formula; system; method; calculated band gap [eV]; observed
scheelite-type CaMoO4; -; LDA; 3.15; band gap 4.5 eV (tetragonal scheelite, single crystal, optical absorption)
Ag2BrI; sheet, two layers, parallel, I over a hollow; LDA; 1.08; -